DFT results

| Crystal | Space group | Case | experimental value | Functional | Remark | Result |
|---|---|---|---|---|---|---|
| Zn2WCu12 | #12 | - | - | r2SCAN meta-GGA | - | calculated band gap 0.00 eV |
| Ca5Au4In | #123 | (1 0 1) surface, film thickness 10.5 Å | - | DFT (PBEsol) | - | mean distance to the nearest neighbour 3.009 Å; distance between the film's outermost nuclei 9.795 Å; shortest distance between two atoms 2.859 Å |
| Ba2CdTeO6 | #225 | (1 1 0) surface, film thickness 11.8 Å | - | r²SCAN+D3(BJ)-ATM | - | electron affinity 4.45 eV |
| SrIrBN | #129 | (1 0 0) surface, film thickness 16.9 Å | - | DFT (PBEsol) | - | surface energy 1.68 J/m2 |
| Y4N2Te3 | C2/m | (010) surface, 8.1 Å film | - | HSEsol | - | calculated band gap 1.94 eV |
| TiAl5 | #12 | - | - | v2-sregTM | - | density of states within about 0.2 eV of the Fermi level 0.676 states/eV per atom |
| Mg2Pb3S3Se2 | #160 | (11-20) surface, film thickness 8.1 Å | - | rVV10 | doubtful: it includes the strain energy of another functional's geometry | surface energy 0.50 J/m2 |
| Ir2GeB2 | #139 | - | - | DFT (PBEsol) | - | volume 11.6 Å³/atom |
| RbLi2Br3 | Immm | - | - | HSE06 hybrid DFT | - | calculated band gap 5.38 eV |
| InGeGaTe3 | #156 | - | - | DFT (PBEsol) | - | density of states within about 0.4 eV of the Fermi level 0.382 states/eV per atom |
| Hf3NbN4 | #166 | Bi_Nb defect, on 1 of 4 sublattice sites | - | HISS | - | density of states within about 0.4 eV of the Fermi level 0.248 states/eV per atom |
| TaNbMo2 | P4/mmm | (110) surface, 4.5 Å film | - | r2SCAN meta-GGA | - | work function 4.50 eV |
| Pt3Cu4Pb | #2 | - | - | HISS | - | density of states within about 0.4 eV of the Fermi level 0.213 states/eV per atom |
| Ba5GaSi2 | #140 | neutral Si_i defect, periodic cell with 32 atoms | - | vdW-DF3-opt2 | - | density of states within about 0.4 eV of the Fermi level 0.839 states/eV per atom |
| TiPt4S10 | #164 | neutral V_S defect (site 4 of 5), 45-site supercell, all Δμ = 0 relative to the elemental phases | - | HSE06+D3(BJ) | doubtful: it includes the strain energy of another functional's geometry | formation energy 2.59 eV |
| MgAuP | #156 | (11-20) surface, film thickness 10.3 Å | - | DFT (PBEsol) | - | ionization potential 4.81 eV |
| Al5PSb4 | R3m | - | - | PET-OMAD-S+D3(BJ) (machine-learned potential) | - | elastic constant C44 25.32 GPa; Poisson's ratio (Hill average) 0.292; Vickers hardness (empirical estimate) 4.318 GPa; longitudinal speed of sound in a polycrystal 4.863 km/s; transverse speed of sound in a polycrystal 2.637 km/s; elastic Debye temperature 294.3 K |
| PtCu3 | Pm-3m | Mg substituting for Pt, 1 in 8 | - | DFT-LDA | - | density of states within about 0.4 eV of the Fermi level 0.336 states/eV per atom |
| Cu2GeSSe2 | #8 | - | - | PET-OMat-S (machine-learned potential) | - | volume 21.1 Å³/atom |
| BaPdGa | - | (110)-oriented film, approximately 10 Å thick, indexed in the ordered unit cell, with Ca on the outermost Ba sites | - | r2SCAN meta-GGA | - | density of states within about 0.2 eV of the Fermi level 0.597 states/eV per atom |
| Hf2Ge | #140 | vanadium-on-germanium substitution, on 1 of 8 sublattice sites | - | rev-vdW-DF2 | - | density of states within about 0.4 eV of the Fermi level 0.726 states/eV per atom |
| In2AlAs3 | #5 | (1 0 0) surface, film thickness 12.6 Å | - | HSE12 | - | electron affinity 3.78 eV |
| Mg4In3 | #176 | - | - | DFT (PBEsol) | - | density of states within about 0.4 eV of the Fermi level 0.419 states/eV per atom |
| Mg4La2AuAg | #38 | (1 1 0) surface, film thickness 6.0 Å | - | DFT (PBEsol) | - | work function 3.59 eV |
| Ti3MnPd4 | #123 | (1 1 0) surface, film thickness 10.9 Å | - | PET-OMat-S (machine-learned potential) | - | surface energy 1.67 J/m2 |
| BaAu12 | #12 | Cd_Au defect (site 2 of 3), on 1 of 24 sublattice sites | - | DFT (PBEsol) | - | density of states within about 0.4 eV of the Fermi level 0.256 states/eV per atom |
| RuN2 | #58 | (1 0 0) surface, film thickness 8.1 Å | - | TM | - | density of states within about 0.2 eV of the Fermi level 0.468 states/eV per atom |
| CuC2N3 | #63 | - | a = 3.563, b = 6.111, c = 15.259 Å (293 K, powder X-ray diffraction, on the paper's own axes) | r²SCAN+D3(BJ) | - | lattice constant a 3.391 Å; lattice constant b 5.822 Å; lattice constant c 15.62 Å |
| SrZn2F6 | #162 | (11-20) surface, film thickness 10.6 Å | - | BEEF-vdW | - | ionization potential 8.13 eV |
| ordered ZnS0.5Te0.5 | #8 | neutral V_S defect (site 1 of 3), periodic cell with 36 atoms | - | HSE06 hybrid DFT | - | mean outward shift of the defect site's first shell of neighbours -0.136 Å; largest shift of a host atom 0.838 Å |
| TaNbFe2Co2Ga2 | #115 | - | - | MACE-MPA-0 (machine-learned potential) | - | energy of mixing from NbFeCoGa and TaFeCoGa in the F-43m structure -1.266 meV/atom |
| KAuSe | #63 | (0 1 0) surface, film thickness 4.1 Å | - | optPBE-vdW | - | electron affinity 2.32 eV |